[PBE] RhS2 (Pa-3): V/N = 15.8 Å³ per atom; vs experiment: volume = 14.52 Å³/atom (diffraction)
[r2SCAN+U] LiNiF4 (C2/m): crystallographic density Dx = 3.89 g cm⁻³, energy relative to the most stable decomposition products = -5 meV/atom
[HSE06] KIrO₃ (Cmcm): theoretical min. direct gap = 0.84 eV
[PBEsol] BaIn₂O₄ (P2₁/m): V/N = 16.2 Å³ per atom; vs experiment: BaIn2O4 (P21/c): volume = 14.68 Å³/atom (diffraction)